Calculations on MgRb₂ClBr₃ (space group Immm, #71) with PBEsol yield a min. optical phonon freq. at Γ (imag. as negative) of 39.20 cm^-1. Calculations on the TiSiO₄(010) surface (space group P2₁/c, #14) (8.8 Å film) with rigid-ion Morse (force field) yield a γ_surf of 1.61 J m-2. With r²SCAN, we obtain for PtZr₂GeSi (space group C2/m, #12) an atomic volume of 17.5 Å3/atom. Calculations on the tetragonal U₃Si(101) surface (9.7 Å film) with HSE03 yield a mean density of states in a window of roughly ±0.2 eV centred on EF of 1.326 states/eV per atom. Calculations on a substitutional Cl impurity at the Se site in HgCd₂S₂Se (space group Imm2, #44) (1 in 5) with r²SCAN yield a lattice constant a of 4.225 Å, a unit-cell parameter b of 4.257 Å, a c of 18.08 Å, an average distance from the dopant site to its 4 nearest neighbors of 2.891 Å and a relative change in volume per atom of 1.469 %. With SCAN+rVV10, we obtain for neutral antisite Si on the Ge sublattice in Ni₂Nb₂GeSi (space group P4mm, #99) (24-atom cell) a mean density of states in a window of roughly ±0.4 eV centred on EF of 0.672 states/eV per atom. Calculations on a substitutional Hg impurity at the Ga site (site 1 of 3) in Ga₃MgCa₄ (space group P4/mmm, #123) (1 in 12) with r²SCAN yield a substitution energy of -0.22 eV. Calculations on Sn3S3Se2Te (space group Cm) with HSE06+D3 yield an atomic volume of 26.1 Å3/atom. With PBEsol, we obtain for Zn substituting for Al (site 1 of 3) in Pd13Al9 (space group P-3m1) (1 in 18) a mean density of states in a window of roughly ±0.4 eV centred on EF of 0.324 states/eV per atom. With PET-OMat-S (machine-learned potential), we obtain for Co₄AsP₃S₄ (space group Cm, #8) a polycrystalline shear wave velocity of 4.343 km s⁻¹ and a Debye temperature from elastic constants of 594.0 K. With DD-RSH-CAM, we obtain for a neutral N vacancy (next to 2 Ga and 2 In) in Ga₃InN₄ (space group Pmm2, #25) (32-atom cell) (remark: doubtful: the moment doesn't fit the electron count, so bands are partly filled on this k-mesh) a computed largest eigenvalue gap in the neighborhood of the Fermi level of 2.231 eV, a computed ε(lowest unoccupied) − ε(highest occupied) of 0.000 eV, a total spin magnetic moment of the cell of 0.750 μ_B and a largest local magnetic moment (spin contribution) of 0.041 μ_B. As measured, In0.25Ga0.75N (alloy, wurtzite, P63mc) has a band gap of 2.71 eV (film, spectroscopic ellipsometry). Calculations on a substitutional B impurity at the N site in InHf₂N (space group R3̄m, #166) (1 in 7) with PBEsol yield a mean density of states in a window of roughly ±0.4 eV centred on EF of 0.358 states/eV per atom. With r2SCAN+rVV10, we obtain for C substituting for As in GeAs2Te4 (space group R-3m) (1 in 8) (remark: doubtful: two programs disagree under rev-vdW-DF2) a substitution energy of 3.48 eV. Calculations on neutral antisite In on the Nb sublattice in InNbTi₂ (space group P4/mmm, #123) (32-atom cell, from the pure elements) with SCAN+rVV10 (remark: doubtful: it includes the strain energy of another functional's geometry) yield an E_form of -0.50 eV. With N12, we obtain for GaRbSbH (space group P3m1, #156) (remark: doubtful: it includes the strain energy of another functional's geometry) a ΔHf of -0.23 eV atom⁻¹. Calculations on a neutral N vacancy (next to 3 Mo and 3 W) in MoW₂Ta₂N₅ (space group P6̄m2, #187) (40-atom cell) with HSE06 yield a mean density of states in a window of roughly ±0.4 eV centred on EF of 0.254 states/eV per atom. Calculations on a nanosheet of GaIn₃Se₃S with HSE06 yield an electron affinity χ of 4.16 eV. Calculations on VAu3 (space group I4/mmm) with PBEsol yield a mean density of states in a window of roughly ±0.4 eV centred on EF of 0.873 states/eV per atom and a largest local magnetic moment (spin contribution) of 2.200 μ_B. Calculations on a neutral native Pt interstitial in PtRhSr₆ (space group P3̄1c, #163) (32-atom cell, from the pure elements) with PBEsol yield an E_form of -1.11 eV. Calculations on Al substituting for Ga (3-fold site) in MoGa3 (space group P42/mnm) (1 in 24) with HSE06 yield a substitution energy of 0.03 eV. With PBEsol, we obtain for Co6Ga2Al4ZnIn (space group C2/m) a ΔHf of -0.30 eV atom⁻¹. With HSE06, we obtain for a neutral S vacancy in GaIn₃Te₃S (space group Cm, #8) (32-atom cell) a computed largest eigenvalue gap in the neighborhood of the Fermi level of 0.226 eV and a computed ε(lowest unoccupied) − ε(highest occupied) of 0.226 eV. With PET-MAD-S 1.6 (machine-learned potential), we obtain for BaScP (space group P4/nmm) an atomic volume of 31.6 Å3/atom. With HSE06, we obtain for a substitutional Ge impurity at the C site in Ti₃C₂Si (space group P6₃/mmc, #194) (1 in 16) a substitution energy of 4.42 eV.